γ′-trinickel aluminide, +1.6% biaxial strain in the (001) plane, other dimensions held by PBEsol (remark: without LO-TO splitting) => highest Γ-point phonon frequency 324 cm⁻¹
TaRu3RhAl3 (Amm2) by optB88-vdW => calculated bandgap 0.00 eV
LaPdGe (I41md) by PBEsol => V/N 22.4 Å³ per atom
TiPt3 (I4/mmm) by revTPSS => V/N 14.9 Å³ per atom [experiment: TiPt3 (P-3m1): volume 14.61 Å³/atom (diffraction)]
Zr2N2Te (P6_3/mmc), +2% biaxial strain in the (0001) plane by HSE06 => lowest optical phonon frequency at Γ (imaginary shown as negative) 69.20 cm⁻¹
KNa2TlBr3Cl (Pm) by SCAN => electron effective mass 0.75 m_e
Si2Ge3C (Imm2) by LDA => bulk modulus B0 107 GPa
LaRuCoB2 (I-4m2) by HSE06 => V/N 14.5 Å³ per atom
CrB-type tantalum monoboride, +0.75% uniaxial strain along [001] by r²SCAN (remark: without LO-TO splitting) => highest Γ-point phonon frequency 591 cm⁻¹
TaNb3Mo3Al (R3) by PBEsol => bulk modulus B0 212 GPa
LaTiC (Pmmn) by PBEsol => V/N 20.0 Å³ per atom
CsLiZrF6 (P312) by SevenNet-0 (machine-learned potential) => C44 9.62 GPa, Voigt-Reuss-Hill Poisson ratio ν_VRH 0.307, speed of sound (longitudinal, polycrystalline) 3.241 km/s, transverse acoustic velocity vT in polycrystalline form 1.709 km/s, Debye temperature from elastic constants 211.2 K